DFT results

crystal	space group	case	functional	result	expt.
rhombohedral Ti4CrFe2Ir	R3m	-	SevenNet-0 (machine-learned potential)	bulk modulus K 209 GPa	-
trigonal InGa2PAs2	P3m1	+3% uniaxial strain along [11-20]	PET-OMat-S (machine-learned potential)	cell volume per atom 25.1 Å3/atom	-
layered perovskite Sr2RuO4	I4/mmm	-4.5% biaxial strain in the (001) plane	CHGNet 0.3.0 (machine-learned potential)	cell volume per atom 13.4 Å3/atom	unstrained Sr2RuO4 (I4/mmm): volume 13.63 Å³/atom (295 K, diffraction)
tetragonal perovskite SrRuO3	I4/mcm	-	PBE	unit cell dimension a 5.560 angstrom; c-axis lattice parameter 8.045 angstrom; density 6.322 g/cm³; mean NN distance 2.116 angstrom	SrRuO3 (orthorhombic, Pnma): density 6.484 g/cm³
monoclinic ordered Ba0.25Sr0.75Pb	Cm	-	PET-MAD-S 1.6 (machine-learned potential)	cell volume per atom 38.2 Å3/atom	-
Ti3NbSi2Ge2	Pmmm	-	r2SCAN+rVV10	calculated bandgap energy 0.00 eV	-
L12 AuTi3	-	-	WC	electronic DOS in a window of about ±0.2 eV centered on the Fermi energy 1.573 states/eV per atom	-
hexagonal PdNi	P-6m2	-	EAM (force field)	lowest optical phonon frequency at Γ (imaginary shown as negative) 98.70 cm^-1	-
trigonal Rb3Sb2Cl9	P321	-	PBEsol	electron effective mass 0.89 m₀	-
Lu2Hf2O7 pyrochlore	-	-	PBEsol	calculated bandgap energy 2.50 eV	-
ZnTe	-	-	GW (G₀W₀@PBE)	calculated direct band gap 2.285 eV	band gap 2.25 eV (sphalerite, at Γ)
orthorhombic Cs2HgS2	Pbam	-1.2% biaxial strain in the (010) plane	PBEsol	direction-averaged hole mass mh (harmonic mean) 2.672 m₀; E_strain 0.902 meV/atom; mean biaxial stress (tension positive) -0.310 GPa	-
CsCl-type ScCd	-	-	LDA	electronic DOS in a window of about ±0.2 eV centered on the Fermi energy 1.106 states/eV per atom; average vF 3.194 10⁵ m/s	-
hexagonal NbSiC2	P63mc	-	SevenNet-0 (machine-learned potential)	elastic constant C44 48.63 GPa; Poisson's ratio νH in the Hill approximation 0.345; vL (polycrystal) 7.631 km s⁻¹; transverse sound velocity vt of the polycrystalline aggregate 3.713 km s⁻¹; elastic-constant Debye temperature TD 537.5 K	-
cubic ZrSn5N8	F-43m	-	PBEsol	cell volume per atom 13.3 Å3/atom	-
rutile SnO2	P42/mnm	started as Pnnm	r²SCAN	cell volume per atom 12.1 Å3/atom	volume 11.91 Å³/atom (diffraction)